DFT results

Nb2GaAl3 [R-3m], at 6 GPa
functional: r2SCAN
remark: without LO-TO splitting
highest zone-center phonon: 572 cm⁻¹

tetragonal Pt5Au [P4/mmm]
functional: TM
density of states within about 0.2 eV of the Fermi level: 1.462 states/eV per atom

monoclinic Nb4CN3 [P2/m]
functional: r2SCAN
phonon-limited resistivity at 300 K: 23.0 μΩ cm

Ta4Cr3 [I4/mmm], on the lattice of Ta4Mo3
functional: r2SCAN
density of states within about 0.2 eV of the Fermi level: 1.350 states/eV per atom

InGa7As8 [R3m]
functional: HSE12s
calculated band gap: 1.00 eV

tetragonal ordered RuGa0.5Al0.5 [P4/mmm]
functional: SG4
lowest optical phonon at the zone centre (negative if imaginary): 149.3 cm⁻¹

tetragonal Ba3GeSe5 [I4/mcm]
functional: HSE06
calculated band gap: 1.79 eV

Cd3Te2Se [Cmc21]
functional: PET-MAD-S 1.6 (machine-learned potential)
energy of mixing from CdSe and CdTe in the P63mc structure: 6.187 meV/atom

rhombohedral CuTaO3 [R-3c]
functional: LDA+U
remark: doubtful
hole mass (harmonic mean over directions): 2.650 m_e

monoclinic ordered In0.5Ga0.5As0.25P0.75 [C2]
functional: LDA
calculated band gap: 0.81 eV

tetragonal NaCuS [P4/nmm]
functional: mBEEF
electron effective mass: 0.21 electron masses

triclinic ordered Ag2HgSiTe2.5Se1.5 [P1]
functional: PBEsol
volume: 28.2 Å³ per atom

RbCaSbCl6 [P312]
functional: PBEsol
formation energy: -1.71 eV per atom

monoclinic Ba2SrCu6Al3 [C2/m]
functional: r²SCAN+D3(BJ)-ATM
remark: doubtful: the k-mesh, or the interpolation on it, may be too coarse
density of states within about 0.4 eV of the Fermi level: 0.541 states/eV per atom

monoclinic niobium disilicide (NbSi2) [P21/m]
functional: HSE06
calculated band gap: 0.00 eV
measured: NbSi2 (P6222): band gap = 0 eV (a metal, no gap)

tetragonal Ge2C3 [I-4m2]
functional: PBEsol
lowest optical phonon at the zone centre (negative if imaginary): 109.5 cm⁻¹

trigonal Al2BPAs2 [P3m1]
functional: LDA
calculated band gap: 0.40 eV

Nb2Fe [I4/mcm]
functional: HSE06
remark: without LO-TO splitting
highest zone-center phonon: 334 cm⁻¹

monoclinic ordered WSe0.75S0.25Te [Pm]
functional: r²SCAN+rVV10
formation energy: -0.35 eV per atom

tetragonal ScTiCo4Al2 [P4/mmm]
functional: MACE-MPA-0 (machine-learned potential)
formation energy: -0.57 eV per atom

monoclinic AlGa3N3As [Cm], on the lattice of AlGa3N3P
functional: r2SCAN
density of states within about 0.2 eV of the Fermi level: 0.048 states/eV per atom

ZnSe [Fm-3m], +3% biaxial strain in the (001) plane
functional: HSE06
remark: without LO-TO splitting
highest zone-center phonon: 111 cm⁻¹
measured: unstrained ZnSe (zincblende, F-43m): highest zone-centre phonon = 207 cm⁻¹ (Raman scattering)

tetragonal ordered Cd0.5Zn0.5PbAs2 [I-4], on the lattice of CdZnPb2Sb4
functional: r2SCAN
lowest optical phonon at the zone centre (negative if imaginary): 51.02 cm⁻¹

2H-tungsten disulfide [P63/mmc]
functional: r²SCAN+D3(BJ)
lowest optical phonon at the zone centre (negative if imaginary): 25.98 cm⁻¹
mean lattice thermal conductivity at 300 K: 128.7 W/(m K)
lattice thermal conductivity across the c axis at 300 K: 191.3 W/(m K)
lattice thermal conductivity along the c axis at 300 K: 3.267 W/(m K)
measured: thermal conductivity = 53 W/(m K) (bilayer), thermal conductivity = 124 W/(m K) (in the basal plane, 295 K), thermal conductivity = 2.9 W/(m K) (along c, 295 K, frequency-domain thermoreflectance)

B20 PtAl, +2.25% shear strain between [110] and [001]
functional: r²SCAN+SOC
calculated band gap: 0.00 eV
measured: unstrained PtAl (P213): band gap = 0 eV (a metal, no gap)

monoclinic RbBe2F5 [C2], +4.5% shear strain between [001] and [010]
functional: PBEsol
lowest optical phonon at the zone centre (negative if imaginary): 42.84 cm⁻¹
mean electronic relative permittivity: 1.883
long-wavelength refractive index (mean over directions): 1.372
measured: unstrained RbBe2F5 (phase not stated): refractive index = 1.332 (mean index)

BaSO4 [I41/amd]
functional: PBEsol
static dielectric constant: 7.6
measured: BaSO4 (Pnma): static permittivity = 7.62 (principal axis I)

SrAg2PbS4 [I-42m], +1.5% uniaxial strain along [100], other dimensions held
functional: AM05
density of states within about 0.2 eV of the Fermi level: 0.586 states/eV per atom

triclinic Ga6N2P2SbAs [P1]
functional: vdW-DF3-opt2
density of states within about 0.4 eV of the Fermi level: 0.066 states/eV per atom

rhombohedral ordered K0.5Li0.5NbO3 [R3m]
functional: r2SCAN
remark: without LO-TO splitting
highest zone-center phonon: 928 cm⁻¹

orthorhombic ScPdGa [Cmcm]
functional: SevenNet-0 (machine-learned potential)
remark: without LO-TO splitting
highest zone-center phonon: 235 cm⁻¹

Sc6O [P-31m]
functional: HSE06
lowest optical phonon at the zone centre (negative if imaginary): 143.0 cm⁻¹